germanium selenide (GeSe), ultrathin sheet by LAK → hole conductivity effective mass (directional harmonic mean) 1.724 mₑ
ScInN2 (Imma) by PBE → effective mass of electrons 0.13 mₑ
Fe3Co (P4/mmm) by PBEsol → total magnetic moment per atom 2.3 μB/atom; vs experimental value: Fe3Co (phase not stated): saturation moment per atom = 2.5 μB (approximate peak value of Fe-Co alloys near this composition)
orthorhombic AlB3As4 (Imm2) by PET-OMAD-S (machine-learned potential) (remark: doubtful: it includes the strain energy of another functional's geometry) → heat of formation 0.6 eV atom⁻¹
brizziite (sodium antimonate) by PBEsol → V/N 13 A^3/atom; vs experimental value: volume = 12.92 Å³/atom (diffraction)
orthorhombic NiFeTiO5 (nickel iron titanium oxide) (Amm2) by PET-OMat-S (machine-learned potential) → Hill shear modulus 52.57 GPa, Hill-averaged Young's modulus 141.0 GPa, polycrystalline Poisson's ratio ν (Hill average) 0.341, longitudinal sound velocity vl (polycrystalline) 7.042 km/s, S-wave velocity of the polycrystalline material 3.458 km/s, Debye temperature from elastic constants 513.0 K
InBPSb (Pmm2) by PBE → near-Fermi-level density of states (DOS, window half-width ≈ 0.2 eV) 0.456 states/eV per atom, mean Fermi velocity ⟨vF⟩ 6.815 10⁵ m/s
cubic Ca2OsH6 (calcium osmium hydride) (Fm-3m) by r²SCAN → calculated band-gap energy 3.1 eV
TaSi2 (Fm-3m) by PBEsol → relative energy E_rel (reference: P6222 structure) 979.8 meV/atom
NiAs-type CuSn by r²SCAN → density ρ 8.116 g cm⁻³, average nearest-neighbor distance ⟨dNN⟩ 2.603 angstrom, length of lattice vector a 4.147 angstrom, cell length c 5.008 angstrom, mean distance between the copper site and the 8 closest atoms 2.652 angstrom; vs experimental value: a = 4.198, c = 5.096 Å (NiAs type, 298 K)
Ti2W5 (Fmmm), +1% uniaxial strain along [100] by PBEsol → length of lattice vector a 3.178 angstrom, cell parameter along the b axis 4.471 angstrom, cell length c 31.02 angstrom, density ρ 15.29 g cm⁻³, average nearest-neighbor distance ⟨dNN⟩ 2.719 angstrom, min. Ti–1NN distance 2.732 angstrom
trigonal HgZn3S4 (mercury zinc sulfide) (P3m1) by PW91 → hole conductivity effective mass (directional harmonic mean) 0.404 mₑ
Au3Ag3Sn2 (Amm2) by LDA → V/N 18 A^3/atom
tetragonal YGaN2 (yttrium gallium nitride) (P-4m2) by r²SCAN → hole conductivity effective mass (directional harmonic mean) 1.390 mₑ
cubic perovskite lead metastannate by HSEsol → calculated smallest direct gap 4.071 eV; vs experimental value: PbSnO3 (Fd-3m): band gap = 2.8 eV (powder, UV-vis diffuse reflectance)
monoclinic PdNi3Si4 (palladium nickel silicide) (Pm) by GFN1-xTB (tight binding) (remark: doubtful: it relaxed to a cell whose proportions differ from the given one's by over 8%) → lowest zone-center optical phonon frequency (negative if imaginary) 70.45 1/cm